Calculated properties

Formula; Space group; Theory; Average volume per atom [A^3/atom]; expt.
PdSn2; I41/acd; r²SCAN; 21.8; volume 21.37 Å³/atom (diffraction)
Cr2Ni5Ir; No. 55; r²SCAN; 11.5; -
Au3In2Sn; No. 71; r²SCAN; 22.9; -
YMg2MnH8; No. 164; r²SCAN; 8.5; -
CrVO3; No. 5; r²SCAN+U; 9.9; -
SrPd3Ag9; No. 12; r²SCAN; 18.6; -
Y4Pt3Zn; No. 25; r²SCAN; 22.4; -
Cs4CaSn3Cl12; No. 229; r²SCAN+rVV10; 33.1; -